DFT results

rocksalt LaN (Fm-3m, no. 225)
functional: DFT (PBEsol)
longitudinal speed of sound in a polycrystal: 5.602 km/s
transverse speed of sound in a polycrystal: 3.126 km/s
elastic Debye temperature: 394.6 K
measured: Debye temperature 300 K (B1, calorimetric, computed per mole of metal atoms only, low-temperature specific heat)

Au2AlGaO4 (R-3m), on the lattice of Ag2AlGaO4
functional: GAM
theoretical band gap: 0.3 eV

NiSi (Pmmn, no. 59), +3.38% shear deformation between [001] and [010]
functional: DFT (PBEsol)
theoretical band gap: 0.0 eV
measured: unstrained NiSi (Pnma): band gap 0 eV (a metal, no gap)

BiAuSr (P-6m2, no. 187)
functional: HSE06 hybrid DFT
density of states within about 0.2 eV of the Fermi level: 0.169 states/eV per atom
mean Fermi velocity: 4.355 10⁵ m/s